formula, space group, system, method, result, lab value
orthorhombic K2S2Zn, "Ibam, orthorhombic", -, r²SCAN, computed smallest direct gap 3.299 eV, "band gap 3.9 eV (powder, diffuse reflectance)"
monoclinic Br8SnSr2, "C2/m, monoclinic", -, r²SCAN, computed smallest direct gap 1.381 eV, -
triclinic C9H5N, "P-1, triclinic", -1.5% biaxial strain in the (010) plane, r2SCAN+D3(BJ), computed smallest direct gap 3.184 eV, -
Hf3WN6, Cmc21, -, r2SCAN0, computed smallest direct gap 3.973 eV, -
trigonal Hf3PtSe8, "P-3m1, trigonal", -, optB86b-vdW, computed smallest direct gap 0.987 eV, -
triclinic Cd4Mg2SSe5, "P1, triclinic", -, r2SCAN+rVV10, computed smallest direct gap 1.662 eV, -
monoclinic AgAuO2Sn, "C2/c, monoclinic", -, PBE0, computed smallest direct gap 2.459 eV, -
orthorhombic Cd4PbS5, "Imm2, orthorhombic", -, HSE, computed smallest direct gap 2.596 eV, -
ScSiSe3, R-3, +4.5% biaxial strain in the (0001) plane, HSE06+D3, "computed smallest direct gap 2.261 eV; energy relative to the unstrained cell 35.46 meV/atom; mean in-plane stress, positive in tension 4.868 GPa", -
orthorhombic Cl3GeRb, "Pmn21, orthorhombic", -, MS2, computed smallest direct gap 3.847 eV, "Cl3GeRb (P21/m): optical gap 3.9 eV (powder, UV-visible absorption edge)"
tetragonal AlHf2NbO8, "I-4m2, tetragonal", -, AM05, computed smallest direct gap 2.555 eV, -
chalcopyrite AgGaS2, I-42d, -, HSE, computed smallest direct gap 2.273 eV; hole mass (harmonic mean over directions) 0.564 m_e, "band gap 2.7 eV (chalcopyrite, 298 K)"